Within PBEsol, the Mn-Co-Ni-Al compound MnCoNiAl (P4mm) is found to have a total magnetic moment per atom of 1.14 Bohr magnetons per atom. Measurements on MnCoNiAl (alloy, Pm-3m) find a saturation moment per atom of 1.17 μB (0 K, VSM at 1.5 T).
Ta₂Sc₃N₃O₄ (I4̄m2) was studied in MACE-MPA-0 (machine-learned potential), where its average volume per atom equals 12.5 Å³/atom.
Within HSE06, sodium oxide (Pn3̄m) is found to have a calculated band gap E_g of 1.78 eV.
Within HSE06@PBE, MgZn₅O₆ (magnesium zinc oxide) (P3m1) is found to have a calculated direct band gap of 2.808 eV.
In2GaAlO6 (Cm) (+3% biaxial strain in the (001) plane) was studied in SevenNet-0 (machine-learned potential), where its average volume per atom equals 12.8 Å³/atom.
Within PBEsol, rock-salt sodium iodide (+1% biaxial strain in the (111) plane) is found to have a calculated band gap E_g of 3.52 eV. When unstrained NaI (Fm-3m) is measured, the band gap is 5.9 eV (300 K, Tl-activated scintillator).
Within PBE, the Au-Ni-Sn compound AuNiSn₂ (P6̄m2) (-3.6% biaxial strain in the (0001) plane) is found to have a strain component in the direction normal to (0001) of 4.342 %.
Within AM05, Cu3Au-type InMg₃ is found to have an average volume per atom of 22.3 Å³/atom.